First-principles data

When TiO2 (Pnma) is calculated with rSCAN, the energy difference ΔE vs. the rutile-type polymorph is 70.07 meV per atom.
We ran rSCAN on ordered NaTa0.5Nb0.5S3 (R3, rhombohedral) and found that its theoretical bandgap is 1.17 eV.
When příbramite (copper antimony diselenide) is calculated with PBE, the unit-cell edge length a is 6.465 Å, the cell length b is 4.048 Å, the lattice constant c is 15.02 Å, the volumetric mass density is 5.799 g/cm³, the mean nearest-neighbour distance is 2.478 Å and the smallest first-neighbour distance of selenium is 2.416 Å.
We ran PBEsol on B2 MnPd (+1.5% biaxial strain in the (001) plane) (remark: doubtful: the cells may differ in a second way, such as a distortion that only some of them made, so their differences needn't come from the stated change) and found that its max. atomic spin moment ms is 3.758 μB. As measured, unstrained MnPd (P4/mmm) has an ordered moment of 4.4 μB (for Mn, neutron diffraction).
We ran r2SCAN on diopside (CaMgSi2O6) (C2/c) (-2% biaxial strain in the (001) plane) and found that its electron effective mass is 0.45 mₑ.
We ran PBEsol on Ba2TiPbO6 (Amm2, orthorhombic) (+3.6% biaxial strain in the (100) plane, other dimensions held) and found that its theoretical bandgap is 0.58 eV.
We ran GFN1-xTB (tight binding) on W3MoSe8 (Pmm2) (+1.5% biaxial strain in the (010) plane) (remark: doubtful) and found that its electron effective mass is 0.97 mₑ.
We ran PBEsol+SOC on SrLiSn (P63/mmc) (+0.5% biaxial strain in the (0001) plane) (remark: doubtful) and found that its density of states N(E) averaged over approximately EF ± 0.4 eV is 0.225 states/eV per atom.
When vanadium(IV) oxide (I4_1/amd, tetragonal) is calculated with PBEsol, the mean atomic volume is 10.6 A^3/atom. Experiment gives VO2 (P21/c) a volume of 9.84 Å³/atom (diffraction).
When potassium fluoride (Fm-3m, cubic) is calculated with PBE, the K0 is 30 GPa. In experiments on it, the bulk modulus is 30.5 GPa (rocksalt, 293 K).
When CuIn2GeO6 (P-6m2, hexagonal) is calculated with r2SCAN, the max. atomic spin moment ms is 0.744 μB.
When ordered Nb0.5Ta0.5VSi2 (Pmm2, orthorhombic) is calculated with PBEsol, the mean atomic volume is 14.3 A^3/atom.
When Mo7CrN8 (P3m1) (+3.6% biaxial strain in the (0001) plane, other dimensions held) is calculated with SevenNet-l3i5 (machine-learned potential), the energy difference ΔE with respect to the unstrained lattice is 45.91 meV per atom and the avg. in-plane stress (+ = tension) is 19.42 GPa.
We ran PBEsol on carbon dioxide (P6_222, hexagonal) (at 6 GPa) and found that its mean atomic volume is 7.9 A^3/atom. Experimentally, CO2 (Pa-3) at ambient pressure has a volume of 14.82 Å³/atom (150 K, diffraction).
We ran LAK on CrMoC2 (P4/mmm) (remark: doubtful: it includes the strain energy of another functional's geometry) and found that its E_f is 0.15 eV/atom.
We ran PBE on MoNbTe4 (P-6m2, hexagonal) and found that its electronic density of states at the Fermi level N(EF) is 0.580 states/eV per atom.
We ran PBE+D3(BJ) on Cd2HgZn3S6 (P3m1, trigonal) and found that its electron effective mass is 0.13 mₑ.
When NbW2MoS8 (Pmm2, orthorhombic) (+1% biaxial strain in the (010) plane) is calculated with PBE+D3(BJ), the density of states N(E) averaged over approximately EF ± 0.4 eV is 0.236 states/eV per atom, the energy difference ΔE with respect to the unstrained lattice is 2.760 meV per atom and the avg. in-plane stress (+ = tension) is 2.674 GPa.
We ran rev-vdW-DF2 on ordered GeS0.25Se0.75 (Pm, monoclinic) (at 2 GPa) and found that its mean atomic volume is 21.6 A^3/atom.
When iron orthovanadate (Cmmm, orthorhombic) is calculated with PBEsol, the density of states N(E) averaged over approximately EF ± 0.2 eV is 0.671 states/eV per atom, the spin polarization near the Fermi level is -67.35 % and the max. atomic spin moment ms is 1.351 μB. Measurements on FeVO4 (P-1) find an ordered moment of 4.51 μB (for Fe, the largest of three sites, along the ellipse's major axis, at 2 K, by neutron diffraction).
We ran PBE+D3(BJ) on 2H-WSe2 (P63/mmc) (+1% biaxial strain in the (0001) plane) and found that its static k value is 13.3. In the lab, unstrained WSe2 (P63/mmc) shows a static permittivity of 9 (along c).
When Ga3Al3As5Sb (P3m1, trigonal) is calculated with SevenNet-l3i5 (machine-learned potential), the K0 is 59 GPa.
When Sc2AuSn (F-43m, cubic) is calculated with PBEsol, the E_f is -0.26 eV/atom.
When bismuth oxyselenide (I4/mmm, tetragonal) is calculated with CHGNet 0.3.0 (machine-learned potential), the mean atomic volume is 19.2 A^3/atom. As measured, Bi2O2Se (I4/mmm) has a volume of 18.49 Å³/atom (diffraction).